First-principles data

formula, symmetry, case, measured, method, remark, result
Cu3CrTe3Se, R3m, -, -, hybrid DFT (HSE06), -, magnetic moment 0.13 μ_B/atom
CuCo2Hf, P4/mmm, -, -, TPSS, -, DOS within ~0.2 eV of E_F 0.695 states/eV per atom; ⟨v_F⟩ 2.209 10⁵ m/s; spin polarization around the Fermi energy -78.98 %; maximum site-projected spin moment 0.492 Bohr magnetons
Pd2V3, I4/mmm, -, -, DFT (r2SCAN), -, formation energy -0.23 eV atom⁻¹
ZnPb3SeTe3, Pm, lattice parameters set to Hg3ZnSeTe3 values, -, DFT-PBEsol, without LO-TO splitting, top zone-centre optical mode 213 cm^-1
ZnTe, P3m1, -, ZnTe (F-43m): volume 28.22 Å³/atom (diffraction), DFT-PBEsol, -, cell volume per atom 27.9 A^3/atom
AlGaAu2Zr2, P-6m2, -, -, DFT (LDA), doubtful: it includes the strain energy of another functional's geometry, formation energy -0.63 eV atom⁻¹
Al2AgLiS4, I-4, lattice parameters set to LiAgAl2Se4 values, -, hybrid DFT (HSE06), -, mean distance to the closest neighbouring atom 2.420 Å; average of the 4 shortest interatomic distances from the S site 2.516 Å
Ga3BP3Sb, Amm2, -, -, GW (G0W0@PBE), -, calculated bandgap 1.41 eV